{"compound": "In₁₀SbP₃As₆", "space_group": "P1, no. 1", "method": "PET-MAD-S 1.6 (machine-learned potential)", "aggregate compressional wave velocity VP [km/s]": 4.116, "polycrystalline shear wave velocity [km/s]": 2.180, "Debye characteristic temperature from elastic data [K]": 238.5}
{"compound": "GaAlIn₃Sb₅", "space_group": "Cm, no. 8", "method": "PET-OMAD-S (machine-learned potential)", "aggregate compressional wave velocity VP [km/s]": 3.742, "polycrystalline shear wave velocity [km/s]": 2.047, "Debye characteristic temperature from elastic data [K]": 213.8}
{"compound": "zinc-blende SiGe", "method": "GFN1-xTB (tight binding)", "aggregate compressional wave velocity VP [km/s]": 5.957, "polycrystalline shear wave velocity [km/s]": 3.283, "Debye characteristic temperature from elastic data [K]": 382.2}
{"compound": "Na3Ba2SrP3", "space_group": "Amm2", "method": "PBEsol", "aggregate compressional wave velocity VP [km/s]": 4.451, "polycrystalline shear wave velocity [km/s]": 2.664, "Debye characteristic temperature from elastic data [K]": 294.2}
{"compound": "AlGa₅P₃As₃", "space_group": "Cm, no. 8", "method": "GFN1-xTB (tight binding)", "aggregate compressional wave velocity VP [km/s]": 5.039, "polycrystalline shear wave velocity [km/s]": 2.781, "Debye characteristic temperature from elastic data [K]": 325.1}
{"compound": "In6As2PSb3", "space_group": "P31m", "method": "PET-OMAD-S (machine-learned potential)", "aggregate compressional wave velocity VP [km/s]": 3.650, "polycrystalline shear wave velocity [km/s]": 1.911, "Debye characteristic temperature from elastic data [K]": 203.0}
{"compound": "Al₃In₅Ga₂As₁₀", "space_group": "Pm, no. 6", "method": "PET-OMAD-S+D3(BJ) (machine-learned potential)", "aggregate compressional wave velocity VP [km/s]": 4.439, "polycrystalline shear wave velocity [km/s]": 2.354, "Debye characteristic temperature from elastic data [K]": 269.1}
{"compound": "zinc-blende mercuric selenide", "space_group": "F-43m, no. 216", "method": "LDA", "remark": "doubtful", "aggregate compressional wave velocity VP [km/s]": 2.994, "polycrystalline shear wave velocity [km/s]": 1.215, "Debye characteristic temperature from elastic data [K]": 134.6, "expt.": "Debye temperature = 151 K (from elastic constants, 10 MHz pulse-echo elastic constants)"}
{"compound": "Zr4Co4BiSb3", "space_group": "P-43m", "method": "PBE", "aggregate compressional wave velocity VP [km/s]": 5.212, "polycrystalline shear wave velocity [km/s]": 2.956, "Debye characteristic temperature from elastic data [K]": 365.6}
{"compound": "Al₇BSb₄As₄", "space_group": "Pm, no. 6", "method": "MACE-MPA-0 (machine-learned potential)", "aggregate compressional wave velocity VP [km/s]": 4.812, "polycrystalline shear wave velocity [km/s]": 2.462, "Debye characteristic temperature from elastic data [K]": 279.8}
{"compound": "rock-salt lithium chloride", "method": "PET-OMat-S (machine-learned potential)", "aggregate compressional wave velocity VP [km/s]": 5.359, "polycrystalline shear wave velocity [km/s]": 3.147, "Debye characteristic temperature from elastic data [K]": 403.9, "expt.": "longitudinal speed of sound = 5.26 km/s (298 K), transverse speed of sound = 3.058 km/s (NaCl structure, polycrystal, derived from elastic constants and density, VRH average), Debye temperature = 422 K (calorimetric, low-temperature limit)"}
{"compound": "zinc-blende aluminium nitride", "method": "r2SCAN", "aggregate compressional wave velocity VP [km/s]": 10.93, "polycrystalline shear wave velocity [km/s]": 6.386, "Debye characteristic temperature from elastic data [K]": 965.5, "expt.": "AlN (P63mc): longitudinal speed of sound = 10.73 km/s (ceramic, sample density 3.254 g/cm3), Debye temperature = 967 K (from elastic constants, from the measured elastic constants of Gerlich); AlN (wurtzite, P63mc): transverse speed of sound = 6333 m/s"}